Calculated properties

cubic Pd7Ge (Fm-3m, No. 225); DFT-r2SCAN; bulk modulus: 184 GPa
monoclinic Sr2ZrSnO6 (P2_1/c, No. 14); rigid-ion Morse (force field); bulk modulus: 152 GPa
cubic NiAl2 (Fm-3m, No. 225), on the lattice of PdAl2; PET-OMat-S (machine-learned potential); bulk modulus: 60 GPa
orthorhombic Ir4CuAl3 (Pmmm, No. 47); DFT-r2SCAN; bulk modulus: 252 GPa
cubic BaIn3 (Pm-3m, No. 221); DFT-PBEsol; bulk modulus: 37 GPa
monoclinic YCoIn (C2/m, No. 12); DFT-r2SCAN; bulk modulus: 81 GPa
monoclinic Ni2Co3Cu3Al2 (Pm, No. 6); MACE-MPA-0 (machine-learned potential); bulk modulus: 156 GPa
LiLuPtGe (F-43m); DFT-r2SCAN; bulk modulus: 113 GPa
tetragonal Cd2SiTe4 (I-42m, No. 121); AM05; bulk modulus: 23 GPa
orthorhombic MgTiO3 (Cmcm, No. 63), on the lattice of MgSiO3; rigid-ion Morse (force field); bulk modulus: 331 GPa [observed: MgTiO3 (R-3): bulk modulus 161 GPa (single crystal, high-pressure single-crystal X-ray diffraction)]
orthorhombic SrSn2Te3 (Immm, No. 71); DFT-PBEsol; bulk modulus: 42 GPa
cubic Ta6IrRh (Pm-3, No. 200); DFT-HSE06; bulk modulus: 254 GPa
tetragonal Sr2PtAuGa12 (I4/mmm, No. 139); DFT-PBEsol; bulk modulus: 73 GPa
Mg2Zn2S3Se (Cmm2); DFT-PBEsol; bulk modulus: 65 GPa
orthorhombic Bi2S2Se (Immm, No. 71); DFT-PBEsol; bulk modulus: 40 GPa
rhombohedral InGa2Al3P6 (R3, No. 146); PET-MAD-S 1.6+D3(BJ) (machine-learned potential); bulk modulus: 80 GPa